Highest zone-center phonon (calculated without LO-TO splitting), by material and method

### Cs2P3 (Fmmm)
| source | value | notes |
|---|---|---|
| HSEsol | 545 cm⁻¹ | calculated |
| r2SCAN+rVV10 | 524 cm⁻¹ | calculated |
| measured | 507 cm⁻¹ | Raman and IR spectra |

### thorium brannerite (ThTi2O6)
| source | value | notes |
|---|---|---|
| DFT (PBEsol) | 750.9 cm⁻¹ | calculated |
| SevenNet-l3i5 (machine-learned potential) | 735.8 cm⁻¹ | calculated |
| DFT (r2SCAN) | 763 cm⁻¹ | calculated |
| hybrid DFT (HSE06) | 777 cm⁻¹ | calculated |
| r2SCAN+rVV10 | 769 cm⁻¹ | calculated |
| measured | 765 cm⁻¹ | brannerite (monoclinic), ceramic, Raman spectroscopy |

### Cs2SnBr6 (Fm-3m)
| source | value | notes |
|---|---|---|
| DFT (r2SCAN) | 207.3 cm⁻¹ | calculated |
| DFT (PBE) | 195.7 cm⁻¹ | calculated |
| DFT (LDA) | 215.8 cm⁻¹ | calculated |
| PET-OMat-S (machine-learned potential) | 195.6 cm⁻¹ | calculated |
| rVV10 | 191.8 cm⁻¹ | calculated |
| measured | 222 cm⁻¹ | 298 K, nu3 (t1u) mode |

### Mn2Ga2S5 (P-3m1)
| source | value | notes |
|---|---|---|
| r2SCAN+rVV10 | 447 cm⁻¹ | calculated |
| measured | 432 cm⁻¹ | single crystal, Raman |